BiAsSb$_6$Se$_{12}$ (space group Pm, No. 6) was studied in PBE+D3 (remark: doubtful: it includes the strain energy of another functional's geometry), where its energy of mixing ΔE$_{mix}$ (reference states: BiSb$_3$Se$_6$ and AsSb$_3$Se$_6$, both in space group R3m) equals -0.434 meV atom⁻¹.

Cd$_3$ZnSe$_4$(0 1 0) surface (space group Cm, No. 8) (slab thickness = 8.4 Å) was studied in DFT (PBEsol), where its computed band-gap energy equals 1.63 eV.

A neutral Zn monovacancy ($\mathrm{V_{Zn}}$) (site 2 of 2) in CdZn$_2$Se$_3$ (space group P6$_3$mc, No. 186) (calculated in a cell of 48 atoms) was studied in DFT (PBEsol), where its mean outward NN displacement Δr around the defect equals -0.093 angstrom and its maximum host-atom displacement Δr$_{max}$ equals 0.221 angstrom.

A neutral F monovacancy ($\mathrm{V_{F}}$) in NaAuF$_4$ (space group I4/mcm, No. 140) (calculated in a cell of 24 atoms) was studied in DFT-LDA, where its maximum local spin moment equals 0.515 μ_B.

Within DFT-LDA, Lu$_6$AlGaO$_{12}$ (space group R$\bar{3}$, No. 148) is found to have a m$_e$* of 0.47 m_0.

The (001) surface of Pd (space group Fm-3m) (7.8 Å film) was studied in PW91, where its mean density of states in a window of roughly ±0.2 eV centred on E$_F$ equals 2.095 states/eV per atom.

A sheet of SnSTe was studied in DFT (PBE) (remark: doubtful), where its work function φ equals 5.51 eV.

Sn substituting for In in LiInOTe (space group Pmm2) (1 in 8) was studied in DFT (PBEsol) (remark: doubtful: it includes the strain energy of another functional's geometry), where its energy of substitution equals 0.10 eV.

CsSrICl$_2$ (space group P4mm, No. 99) was studied in DFT (PBEsol), where its m$_e$* equals 0.38 m_0.

A sheet of AlSe (space group C2/m, No. 12) (1-layer) was studied in PBE0@PBE, where its ionisation energy equals 5.87 eV.

AgCuZn (space group Imma, No. 74) was studied in DFT (PBE), where its mean density of states in a window of roughly ±0.4 eV centred on E$_F$ equals 0.328 states/eV per atom.

Within DFT (PBE), trigonal Te is found to have a cell volume per atom of 34.6 Å³/atom. As measured, it has a volume of 33.99 Å³/atom (diffraction).